DFT results

r2SCAN meta-GGA predicts that hexagonal HfRuGa intermetallic [P-62m] has a density of states at the Fermi level with spin-orbit coupling of 0.27 per eV per atom.
r2SCAN meta-GGA gives tetragonal BaCa4Si3 (barium calcium silicide) [P4/mmm] an electronic DOS at the Fermi energy of 0.47 per eV per atom.
r²SCAN+U+rVV10 gives RbTl2MoBr8 [P2/m] an average Rb Bader charge of 0.85 e, an average Tl Bader charge of 0.85 e, an average Mo Bader charge of 1.56 e and an average Br Bader charge of -0.51 e.
r²SCAN+U predicts that triclinic Fe15Ge8O36 [P-1] has an atomic volume of 11.2 Å3/atom.
r²SCAN+rVV10 predicts that tetragonal Ba4Se3Cl [I4/mmm] has an electric field gradient Vzz at Cl of -0.53 ×10²¹ V/m², a Cl-site field-gradient asymmetry parameter of 0.00, an absolute value of the nuclear quadrupole coupling constant of chlorine of 1.05 MHz and a highest-frequency Cl NQR line of 0.524 MHz.
r2SCAN meta-GGA gives hexagonal Sc3Zr3CuTe2 (scandium zirconium copper telluride) [P-62m] a density of states at the Fermi level with spin-orbit coupling of 0.92 per eV per atom.
r2SCAN meta-GGA gives monoclinic MgCuAu4 intermetallic [C2/m] an optical reflectivity R at 450 nm of 54 %, an optical reflectivity R at 550 nm of 69 %, an optical reflectivity R at 633 nm of 79 % and an optical reflectivity R at 650 nm of 80 %.
r2SCAN meta-GGA predicts that hexagonal ScPd6Si4 (scandium palladium silicide) [P-6m2] has a ρλ along the worst axis of 29.4 ×10⁻¹⁶ Ω m².
r2SCAN meta-GGA predicts that NiAs-type IrSn has a bandgap calculated with spin–orbit coupling (SOC) of 0.00 eV.
r²SCAN shifted to the HSE06 gap gives triclinic LiNbAs2O7 [P1] a refractive index at 589 nm in a direction 42° from the b axis of 1.87, a refractive index for 589 nm light polarised at an angle of 26° to the a-axis of 2.00 and a n at 589 nm along the indicatrix axis 47° from the crystallographic c axis of 2.06.
r2SCAN meta-GGA predicts that orthorhombic Y4RhPt3 intermetallic [Pmm2] has a L* (CIELAB colour) of 76, a CIELAB a* (+ red, − green) of 1, a CIELAB b* of -2 and a C* value in CIELAB color space of 2.
r2SCAN meta-GGA predicts that ZrTiInAl [P4mm] has an optical reflectivity R at 450 nm of 47 %, an optical reflectivity R at 550 nm of 46 %, an optical reflectivity R at 633 nm of 49 % and an optical reflectivity R at 650 nm of 50 %.
r²SCAN+U gives Ni2MnFe3(PO4)6 [R3] a bulk modulus of 134 GPa.
r²SCAN+rVV10 gives CH5MnO4P [Pnma] an atomic volume of 9.8 Å3/atom.
r²SCAN+rVV10 predicts that triclinic C12H28O4P2S4 [P-1] has an electron density-of-states effective mass of 17 m0, a 300 K effective density of conduction-band states NC of 1.7e+21 cm^-3, an energy separation to the next conduction band of 1.21 eV, a mdh* of 20 m0, an effective density of states at the valence band edge at room temperature of 2.2e+21 cm^-3 and an energy separation ΔE to the next valence band of 0.36 eV.
r2SCAN meta-GGA gives monoclinic Sc4NiRh intermetallic [C2/c] an electronic DOS at the Fermi energy of 0.94 per eV per atom.
r2SCAN meta-GGA predicts that Mn2Au5 [C2/m] has an atomic volume of 16.8 Å3/atom. In experiments on Mn2Au5 (C2/m), the volume is 16.67 Å³/atom (diffraction).
r2SCAN meta-GGA predicts that Y2NiSi [Amm2] has a per-atom electron population of the occupied Y(4d) states of 2.1, an Y 4d-band center vs. EF (occupied states) of -1.82 eV, a per-atom electron population of the occupied Ni(3d) states of 8.9, a Ni 3d-band center vs. EF (occupied states) of -1.78 eV, a per-atom electron population of the occupied Si(3p) states of 3.3 and a Si 3p-band center vs. EF (occupied states) of -2.30 eV.
r2SCAN meta-GGA gives alpha-ZnP2O6 an elastic stiffness constant C11 of 143 GPa, an elastic stiffness constant C12 of 49.4 GPa, an elastic stiffness constant C13 of 53.9 GPa, an elastic stiffness constant C22 of 120 GPa, an elastic stiffness constant C23 of 58.6 GPa and an elastic stiffness constant C33 of 214 GPa.
r2SCAN meta-GGA gives orthorhombic PaP2O7 [P212121] a μ0M of 0.068 T.
r²SCAN+rVV10 predicts that triclinic C12H13NO5 [P-1] has an average Bader volume of C of 9.0 Å^3, an average Bader volume of H of 5.4 Å^3, an average Bader volume of O of 16.9 Å^3 and an average Bader volume of N of 11.0 Å^3.
r²SCAN+rVV10 gives hexagonal CaZrSe3 (calcium zirconium selenide) [P63/mmc] an electronic DOS at the Fermi energy of 0.089 per eV per atom.
r2SCAN meta-GGA predicts that tetragonal Ba2LaPd4Sn3 intermetallic [P-4m2] has a density of states at the Fermi level with spin-orbit coupling of 0.54 per eV per atom.
r²SCAN+rVV10 gives tetragonal ordered Zr0.5Ti0.5Bi2 [I422] a minimum Zr–Ti interatomic distance of 3.03 Å and a minimum Ti–Bi interatomic distance of 3.07 Å.